{"formula": "SrPd2Bi2", "sg": "P-1", "xc": "DFT (r2SCAN)", "unit-cell parameter a [Å]": 4.804, "b lattice parameter [Å]": 4.925, "c-axis lattice parameter [Å]": 10.80}
{"formula": "PbSnSTe", "sg": "Cm", "case": "(010) surface, 6.4 Å film", "xc": "DFT (LDA)", "ionisation energy [eV]": 4.8}
{"formula": "In5Sn", "sg": "R32, No. 155", "case": "neutral Sn-site vacancy, supercell of 24 atoms, under tin-rich conditions", "xc": "MACE-MPA-0 (machine-learned potential)", "formation energy E_f [eV]": 0.3}
{"formula": "TaSn2", "sg": "I4/mcm", "case": "(101) surface, 10.8 Å film", "xc": "DFT (PBEsol)", "electron work function [eV]": 4.4}
{"formula": "magnesium germanium phosphide", "sg": "I-42d, No. 122", "observed": "MgGeP2 (sphalerite, F-43m): band gap = 2.0 eV", "xc": "hybrid DFT (HSE06)", "calculated largest eigenvalue gap in the neighborhood of the Fermi level [eV]": 2.098, "calculated energy separation between the highest filled and lowest empty states [eV]": 2.098}
{"formula": "aluminum oxide(100) surface", "sg": "Cmc21, No. 36", "case": "film thickness 14.6 Å", "observed": "bulk Al2O3 (hR10, R-3c): band gap = 8.7 eV (ceramic, >99% purity)", "xc": "hybrid DFT (HSE06)", "calculated direct gap Eg,dir [eV]": 3.631}
{"formula": "SrMgAgAl2", "sg": "Imm2, No. 44", "case": "neutral antisite Mg on the Sr sublattice, 25 atoms per supercell, pure elements as reference", "xc": "hybrid DFT (HSE06)", "remark": "doubtful: it includes the strain energy of another functional's geometry", "formation energy E_f [eV]": 1.6}
{"formula": "Ta3WRu2", "case": "thin (101)-oriented layer, around 9 Å thick, {310} surface in the parent cubic setting", "xc": "hybrid DFT (HSE06)", "calculated bandgap energy [eV]": 0.0}
{"formula": "dizirconium silicide", "sg": "I4/mcm, No. 140", "case": "Y-on-Zr substitution, doped with 25% yttrium", "xc": "DFT (LDA)", "electronic density of states near the Fermi level (within about 0.4 eV) [states/eV per atom]": 0.939}
{"formula": "spinel mercury chromite", "observed": "ordered moment = 1.74 μB (for Cr, assuming a single magnetic phase, at a low temperature, by neutron diffraction, on a polycrystal)", "xc": "GAM", "max. atomic spin moment ms [μB]": 3.052}
{"formula": "tantalum arsenide(10-10) surface", "sg": "P63/mmc, No. 194", "case": "film thickness 8.7 Å", "xc": "DFT (PBEsol)", "surface energy σ [J m⁻²]": 1.8}
{"formula": "ordered Sr0.5Ca0.5PbTe2", "sg": "P2/m, No. 10", "case": "neutral Cu interstitial, 32-atom host supercell", "xc": "hybrid DFT (HSE06)", "calculated largest eigenvalue gap in the neighborhood of the Fermi level [eV]": 1.859, "calculated energy separation between the highest filled and lowest empty states [eV]": 0.000}
{"formula": "Pd2InSb(001) surface", "sg": "P21/c, No. 14", "case": "film thickness 9.2 Å", "xc": "DFT (r2SCAN)", "surface energy σ [J m⁻²]": 1.2}
{"formula": "LiCu2Si(110) surface", "sg": "Fm-3m, No. 225", "case": "film thickness 8.0 Å", "xc": "WC", "electronic density of states near the Fermi level (within about 0.2 eV) [states/eV per atom]": 0.319}
{"formula": "LaCoGeN", "sg": "P4/nmm, No. 129", "xc": "MACE-MPA-0 (machine-learned potential)", "GH [GPa]": 51.78, "polycrystalline Young's modulus (Hill) [GPa]": 135.2, "C11 [GPa]": 158.7, "C12 [GPa]": 72.36, "C13 [GPa]": 99.88, "C33 [GPa]": 202.1}
{"formula": "ordered Si0.5Ge0.5(001) surface", "sg": "P4122, No. 91", "case": "6.9 Å thick hydrogen-passivated film", "xc": "hybrid DFT (HSE06)", "calculated direct gap Eg,dir [eV]": 2.607}